Computed values

With PBEsol, we obtain for CdZn3SeTe3 (P4/mmm) a DOS within ~0.2 eV of EF of 0.467 states/eV per atom.
Calculations on antiperovskite Sc3InC (Pm-3m) with MACE-MPA-0 (machine-learned potential) yield a polycrystalline longitudinal sound velocity of 6.726 km s⁻¹, a shear sound speed (polycrystalline) of 4.222 km s⁻¹ and a Debye characteristic temperature from elastic data of 521.2 K.
With PBEsol+U, we obtain for MgCd2SnO4 (P3m1) (on the lattice of MgCd2ZnO4) a DOS within ~0.2 eV of EF of 0.108 states/eV per atom.
Calculations on EuCuIn4 intermetallic (Cmcm) with PBE+U yield a maximum local spin moment of 6.740 μ_B.
Calculations on SiGe (I-4m2) (+3% uniaxial deformation along [110]) with Tersoff (force field) yield a frequency of the lowest Γ-point optical mode (negative values denote imaginary frequencies) of 141.3 cm-1.
With WC, we obtain for a free-standing 2D crystal of vanadium tungsten selenide (VWSe4) (lattice fixed to that of MoWSe4) a theoretical E_gap of 0.0 eV.
Calculations on 1T-TiSe2 (P-3m1) (at 0.5 GPa) with LDA yield an average volume per atom of 20 Å3/atom. In the lab, TiSe2 (P-3m1) at ambient pressure shows a volume of 21.80 Å³/atom (diffraction).
Calculations on rock-salt LaSb (Fm-3m) (+1.5% biaxial strain in the (001) plane, other dimensions held) with PBEsol yield a frequency of the lowest Γ-point optical mode (negative values denote imaginary frequencies) of 118.4 cm-1.
Calculations on hafnium zirconium niobium oxide (HfZrNb2O8) (C2/m) with MACE-MPA-0 (machine-learned potential) (remark: without LO-TO splitting) yield a highest Γ-point phonon frequency of 618 cm-1.
With CHGNet 0.3.0+D3(BJ) (machine-learned potential), we obtain for In4Se3S (R3m) (at 2 GPa) an average volume per atom of 26 Å3/atom.
With MACE-MPA-0 (machine-learned potential), we obtain for calcium hafnium aluminum carbide (Ca3Hf3Al2C2) (P-4m2) (+0.5% uniaxial deformation along [110]) an average volume per atom of 20 Å3/atom.
Calculations on Pd3Mg intermetallic (I4/mmm) (lattice fixed to that of Pd3Tl) with LDA yield a DOS within ~0.2 eV of EF of 0.982 states/eV per atom.
With vdW-DF, we obtain for titanium copper arsenide (TiCuAs) (P63/mmc) a theoretical E_gap of 0.0 eV.
With PBEsol, we obtain for MnNi3Al2 intermetallic (P4/mmm) a magnetic moment per atom of 0.7 Bohr magnetons per atom.
With r2SCAN, we obtain for spinel CdY2Se4 (Fd-3m) (+2.25% shear strain between [110] and [001]) a mean nearest-neighbour (NN) spacing of 2.725 angstrom, a shortest center-to-vertex distance in the Se coordination polyhedron of 2.666 angstrom and a longest Se bond length in the first coordination shell of 2.862 angstrom.
Calculations on a sheet of WSe2 with PBE0@PBE yield an E_vac − E_CBM of 3.0 eV.
With PBE, we obtain for a free-standing 2D crystal of GeBi2Te4 (biaxial strain ε∥ = +4%) a strain-induced change in total energy of 20.77 meV per atom and an average in-plane stress σ2D (+ tensile, − compressive) of 3.250 N/m.
Calculations on thallium iodide (TlI) (Cmcm) with LDA yield a theoretical direct band gap of 1.873 eV. Experimentally, it has a band gap of 2.8 eV.
Calculations on HfTi2V2N5 (R-3m) (-0.8% uniaxial strain along [0001]) with PET-OMat-S (machine-learned potential) yield a strain-induced change in total energy of 0.614 meV per atom and a longitudinal stress in uniaxial tension (+) or compression (−) of -2.521 GPa.
With PET-OMat-S (machine-learned potential), we obtain for fcc Fe (Fm-3m) (remark: not the ground state) an average volume per atom of 10 Å3/atom. In the lab, Fe (Fm-3m) shows a volume of 11.89 Å³/atom (diffraction).
Calculations on CuInSe2 (Pmm2) with PBE yield an average volume per atom of 25 Å3/atom. When CuInSe2 (I-42d) is measured, the volume is 24.30 Å³/atom (293 K, diffraction).
With SCAN, we obtain for Co3Fe intermetallic (Pm-3m) a magnetic moment per atom of 2.0 Bohr magnetons per atom.
With PBEsol, we obtain for CdPt2 intermetallic (Fd-3m) a theoretical E_gap of 0.0 eV.
Calculations on tetradymite-type Sb2SeTe2 (R-3m) (+1.6% equibiaxial strain in (0001)) with r2SCAN+D3(BJ) yield an average volume per atom of 31 Å3/atom. In experiments on unstrained Sb2SeTe2 (R-3m), the volume is 30.32 Å³/atom (302 K, diffraction).
With PBEsol, we obtain for cesium sodium cobalt fluoride (Cs2NaCoF6) (Fm-3m) (-1.5% uniaxial deformation along [111]) (remark: doubtful: the average over energy may be far from the value at the Fermi level itself, and can even change the other way) a DOS within ~0.2 eV of EF of 0.746 states/eV per atom.
Calculations on Hg2ZnS2Se (P3m1) with PBE (remark: without LO-TO splitting) yield a highest Γ-point phonon frequency of 273 cm-1.
Calculations on Mo2SeTe3 (P3m1) with rev-vdW-DF2 yield a theoretical E_gap of 0.6 eV.
With PBE, we obtain for copper gold chloride (Cu2AuCl3) (P-3m1) a theoretical E_gap of 0.0 eV.
With optB88-vdW, we obtain for hafnium titanium sulfide (HfTiS4) (P-3m1) (biaxially strained by +2% in the (0001) plane, cell otherwise fixed) a theoretical E_gap of 0.3 eV.
Calculations on a sheet of InGaTe2 with PBEsol (remark: doubtful) yield an ionization energy of 5.4 eV.
With revPBE, we obtain for L12 Pt3Fe (remark: not the ground state) a magnetic moment per atom of 1.1 Bohr magnetons per atom. As measured, Pt3Fe (disordered, Fm-3m) has a saturation moment per atom of 1 μB (disordered by plastic deformation, 24.9 at.% Fe).
Calculations on BaSrIrO4 (I4mm) (-1% biaxial strain in the (001) plane) with PBEsol yield a length of lattice vector a of 3.911 angstrom, a cell parameter along the c axis of 13.04 angstrom, a ρ_calc of 8.012 g cm⁻³, a mean nearest-neighbour (NN) spacing of 2.160 angstrom, a shortest center-to-vertex distance in the Ba coordination polyhedron of 2.544 angstrom and a longest Ba bond length in the first coordination shell of 2.860 angstrom.